Simulation summary

Task: estimate the DFT (r2SCAN) result for Mn2Pd7Sn3 [I4/mmm].
Answer: maximum magnetic moment on an individual atom 4.20 Bohr magnetons, saturation magnetization 0.54 T, abs((N_↑ − N_↓)/(N_↑ + N_↓)) at EF 2 % and energy of the lowest non-ferromagnetic order relative to the ferromagnetic state 4 meV per magnetic atom

Task: estimate the r2SCAN+U result for Pb3Fe2F12 [P-1].
Answer: volume 14.1 Å³/atom

Task: estimate the the RPA on formation and cohesion (on r2SCAN's orbitals) result for LiLaBi2 [P4/nmm].
Answer: E_f (RPA) -0.84 eV per atom

Q: What does r2SCAN+U give for α-manganic oxide [Pbca]?
A: The formation energy per atom is -2.02 eV per atom.
Experimentally, it has a formation enthalpy of -958 kJ/mol (orthorhombic).

Q: What does G0W0 with spin-orbit coupling give for Ba2WO5 [P1]?
A: The calculated electronic band gap is 5.34 eV.
In experiments on Ba2WO5 (Pnma), the band gap is 3.9 eV (powder, UV-vis diffuse reflectance).

Task: estimate the hybrid DFT (HSE06) result for ferric antimonate [I4_1md].
Answer: volume 11.0 Å³/atom

Task: estimate the AFQMC on cohesion (with the RPA's size correction) result for CdZnSeS [R3m].
Answer: cohesive energy from auxiliary-field quantum Monte Carlo 2.88 eV per atom and relative correlation contribution to the cohesive energy 39 %

Q: What does G0W0 from HSE06 with spin-orbit coupling give for LiAgGa2Se4 [I-4]?
A: The E_inv (G0W0, negative for inverted bands) is 2.81 eV and the energy margin of the class assignment at the G0W0 level is 2.81 eV.

Q: What does hybrid DFT (HSE06) give for Ba5Y8Mn4O21 [I4/m]?
A: The calculated minimum direct band gap is 3.24 eV.

Q: What does r2SCAN+DMFT at 600 K with a fixed double counting give for VFe3Si2 [P-3m1]?
A: The spectral weight on magnetic ions normalised to the total at the poorer edge of the DMFT energy gap, assigned 0 if there is no gap or a broad band sets it is 0.00 % and the DMFT average long-lived local moment per Fe atom is 0.39 Bohr magnetons.

Q: What does r2SCAN+U+rVV10 give for BaCu4VO(PO4)4 [P42_12]?
A: The rigidity modulus is 42 GPa and the elastic modulus is 108 GPa.

Q: What does DFT (r2SCAN) give for the (130) SrCo4B4 surface [P4_2/n]?
A: The surface formation energy is 1.67 J/m^2.